Calculated properties

* trigonal TaNb2MoCo8 in P3m1, at 10 GPa: HSE06 hybrid DFT (remark: doubtful) volume 12.7 Å³ per atom
* monoclinic TaNb3As4Se4 in C2: r2SCAN meta-GGA volume 19.0 Å³ per atom
* LiH in Fm-3m: AM05 volume 8.1 Å³ per atom [measured: volume 8.45 Å³/atom (diffraction)]
* cubic CaZn7O12 in Im-3: DFT (PBEsol) volume 10.2 Å³ per atom
* trigonal Mo4IrRhAl6 in P-3m1: r2SCAN meta-GGA volume 14.5 Å³ per atom
* orthorhombic Si4CSn3 in Pmm2, +1% biaxial strain in the (001) plane: PET-MAD-S 1.6 (machine-learned potential) volume 22.2 Å³ per atom
* CrCo2PtN in P4/mmm: SevenNet-l3i5 (machine-learned potential) volume 11.1 Å³ per atom
* triclinic ordered Hf0.125Ti0.875O2 in P1: DFT (PBEsol) volume 10.9 Å³ per atom
* LaYScAlO6 in R3, -0.8% biaxial strain in the (0001) plane: DFT (PBEsol) volume 11.5 Å³ per atom
* ZnAl2O4 spinel: DFT (PBEsol) volume 9.5 Å³ per atom [measured: volume 9.44 Å³/atom (diffraction)]
* rock-salt TlCl: AM05 volume 33.3 Å³ per atom [measured: TlCl (Pm-3m): volume 29.68 Å³/atom (diffraction)]
* tetragonal SrMg2Ir4Si4 in I-42m, at 5 GPa: PET-OMat-S (machine-learned potential) volume 17.6 Å³ per atom
* tetragonal MgV4Co5 in P4/mmm: DFT (PBEsol) volume 12.1 Å³ per atom
* LaBiAl2O6 in Imm2: DFT (PBEsol) volume 10.8 Å³ per atom
* monoclinic ordered Hf0.125Zr0.875Si in Cm: DFT (PBEsol) volume 17.2 Å³ per atom
* CO2 in Pbcn, at 6 GPa: HSE06+D3 volume 11.3 Å³ per atom [measured: CO2 (Pa-3) at ambient pressure: volume 14.82 Å³/atom (150 K, diffraction)]
* Mo3GeSi5 in I4mm, -1% biaxial strain in the (110) plane: optPBE-vdW volume 13.9 Å³ per atom
* monoclinic YAgSn2S4 in P2/m: DFT (PBEsol) volume 22.2 Å³ per atom
* tetragonal Nb3In in P4/mmm: r2SCAN meta-GGA volume 18.9 Å³ per atom [measured: Nb3In (Pm-3n): volume 18.64 Å³/atom (diffraction)]
* monoclinic In2Al2BP5 in Cm, -2.4% biaxial strain in the (010) plane: GFN1-xTB (tight binding) volume 20.5 Å³ per atom
* delta-AuSn, +1% biaxial strain in the (0001) plane: HSE06 hybrid DFT volume 23.4 Å³ per atom [measured: unstrained AuSn (P63/mmc): volume 22.35 Å³/atom (diffraction)]
* monoclinic MgCu2In2S5 in Cc: DFT (PBEsol) volume 21.2 Å³ per atom
* CuScSeTe in R3m, -1.5% uniaxial strain along [11-20]: DFT (PBEsol) volume 26.2 Å³ per atom
* rhombohedral IrSe2 in R-3m: rev-vdW-DF2 volume 21.4 Å³ per atom [measured: IrSe2 (Pnma): volume 19.35 Å³/atom (diffraction)]